{"formula": "KLaZrTiO6", "sg": "I-4", "xc": "MS2", "remark": "doubtful", "harmonic average of the effective mass of holes over crystal directions [m₀]": 1.291}
{"formula": "rhombohedral InGaSSe", "sg": "#160", "case": "two-dimensional structure, 3-layer-thick film", "xc": "DFT (PBE)", "remark": "doubtful", "ionization energy [eV]": 6.15}
{"formula": "tetragonal SrAgNiAs2(100) surface", "sg": "#119", "case": "d_slab = 6.4 Å", "xc": "DFT (PBE)", "mean density of states in a window of roughly ±0.2 eV centred on EF [states/eV per atom]": 0.497}
{"formula": "C15 ZrV2", "sg": "#227", "case": "Nb atom occupying a Zr lattice site (Nb_Zr), 1 out of 8", "xc": "DFT (PBEsol)", "substitution energy [eV]": -0.21}
{"formula": "Nb2CSn MAX phase", "case": "B atom occupying a C lattice site (BC), 1 out of 8", "xc": "DFT (r2SCAN)", "mean density of states in a window of roughly ±0.4 eV centred on EF [states/eV per atom]": 0.466}
{"formula": "A-lanthanum(III) oxide(0001) surface", "case": "d_slab = 12.1 Å", "experimental value": "La2O3 (P-3m1): electron affinity = 1.9 eV", "xc": "DFT (PBEsol)", "EA [eV]": 1.54}
{"formula": "Ga2AlIn3P4As2", "sg": "Cm", "xc": "DFT (r2SCAN)", "average volume per atom [A^3/atom]": 23.7}
{"formula": "tetragonal HfZrSi2O8", "sg": "#119", "case": "neutral Si-site vacancy (VSi) (site 1 of 2), 36 atoms per supercell, pure elements as reference", "xc": "DFT (PBE)", "E_form [eV]": 14.54}
{"formula": "rhombohedral ordered AlP0.5As0.5", "sg": "#160", "case": "Zn atom occupying an Al lattice site (ZnAl) (next to 4 As), 1 out of 16", "xc": "DFT (PBE)", "substitution energy [eV]": 1.17}
{"formula": "monoclinic InAu7O4", "sg": "#12", "case": "neutral O self-interstitial (O_i), 36 atoms per supercell, pure elements as reference", "xc": "DFT (r2SCAN)", "E_form [eV]": -1.63}
{"formula": "orthorhombic NaAlAsI(110) surface", "sg": "#69", "case": "d_slab = 8.8 Å", "xc": "HSE06@PBE", "theoretical direct band gap [eV]": 1.280}
{"formula": "NbW2MoS8", "sg": "P-6m2", "case": "neutral Nb interstitial, 36-atom cell, from the pure elements", "xc": "DFT (LDA)", "remark": "doubtful: it includes the strain energy of another functional's geometry", "E_form [eV]": 1.11}
{"formula": "BeTiB", "sg": "P-6m2", "xc": "DFT (PBE)", "theoretical band-gap energy [eV]": 0.00}
{"formula": "rhombohedral aluminum trifluoride", "case": "Co atom occupying an Al lattice site (CoAl), 1 out of 8", "xc": "DFT (PBEsol)", "lattice constant a [Å]": 4.944, "c lattice constant [Å]": 12.61, "average distance from the dopant site to its 6 nearest neighbors [Å]": 1.897, "volumetric strain based on volume per atom [%]": 0.650}
{"formula": "tetragonal Pb4TeSSe2(110) surface", "sg": "#99", "case": "d_slab = 9.2 Å", "xc": "DFT (r2SCAN)", "theoretical band-gap energy [eV]": 0.71}
{"formula": "ScGeBiTe4", "sg": "R3m", "xc": "HSEsol", "theoretical direct band gap [eV]": 1.189}
{"formula": "rhombohedral PdAuAl4(11-20) surface", "sg": "#166", "case": "d_slab = 4.2 Å", "xc": "PET-OMAD-S (machine-learned potential)", "surface energy σ [J m-2]": 1.32}
{"formula": "tetragonal Co3NiSi8", "sg": "#139", "case": "neutral Ni self-interstitial (Ni_i), periodic cell with 24 atoms", "xc": "DFT (r2SCAN)", "mean density of states in a window of roughly ±0.4 eV centred on EF [states/eV per atom]": 0.212}
{"formula": "LaFe2P2", "case": "(101) film, about 7 Å thick (on the ordered crystal's own axes), with Bi for the outermost P", "xc": "MS2", "electron work function [eV]": 4.32}
{"formula": "orthorhombic ordered Ta0.5Nb0.5N(010) surface", "sg": "#26", "case": "d_slab = 5.7 Å", "xc": "DFT (PBE)", "surface energy σ [J m-2]": 1.62}
{"formula": "rhombohedral NaSbSSe", "sg": "#160", "xc": "DFT (PBE)", "theoretical band-gap energy [eV]": 0.83}
{"formula": "ruthenium metal", "case": "(111)-oriented slab, ~13 Å thick", "xc": "DFT (LDA)", "electron work function [eV]": 5.39}
{"formula": "Pb2SnSe3", "sg": "P-3m1", "case": "(11-20) surface, 10.7 Å film", "xc": "PET-MAD-S 1.6 (machine-learned potential)", "surface energy σ [J m-2]": 0.46}
{"formula": "orthorhombic InAlPAs", "sg": "#25", "case": "Sn atom occupying an Al lattice site (SnAl), 1 out of 8", "xc": "DFT (r2SCAN)", "substitution energy [eV]": 2.15}
{"formula": "L21 VNi2Sn", "xc": "WC", "magnetic moment [μB per atom]": 0.21}
{"formula": "ferroelectric lithium metatantalate", "sg": "#161", "experimental value": "bulk modulus = 126.36 GPa (trigonal, 298 K, Hill average of measured adiabatic single-crystal elastic constants)", "xc": "DFT (PBEsol)", "K0 [GPa]": 128}
{"formula": "rhombohedral Al5PAs3Sb(11-20) surface", "sg": "#160", "case": "d_slab = 8.1 Å", "xc": "DFT (r2SCAN)", "theoretical direct band gap [eV]": 1.525}
{"formula": "rhombohedral carbon", "sg": "#148", "experimental value": "C (Fd-3m): volume = 5.67 Å³/atom (323 K, diffraction)", "xc": "PET-OMAD-S (machine-learned potential)", "average volume per atom [A^3/atom]": 5.6}
{"formula": "cubic Pt3Hg(111) surface", "sg": "#221", "case": "d_slab = 4.6 Å", "xc": "DFT (r2SCAN)", "nearest-neighbor distance averaged over all atoms [Å]": 2.748, "distance between the top and bottom atomic planes of the slab [Å]": 3.266, "closest atom–atom distance [Å]": 2.690}
{"formula": "TaNbAsP", "sg": "Imm2", "case": "(010) surface, 10.3 Å film", "xc": "DFT (LDA)", "electron work function [eV]": 4.87}
{"formula": "Ga4PAs2Sb", "sg": "P-42m", "xc": "PET-OMat-S (machine-learned potential)", "formation enthalpy [eV per atom]": -0.27}
{"formula": "orthorhombic Ta2WSi6", "sg": "#21", "xc": "DFT (PBE)", "mean density of states in a window of roughly ±0.2 eV centred on EF [states/eV per atom]": 0.290, "GH [GPa]": 147.2, "modulus of elasticity (Hill average) [GPa]": 352.8}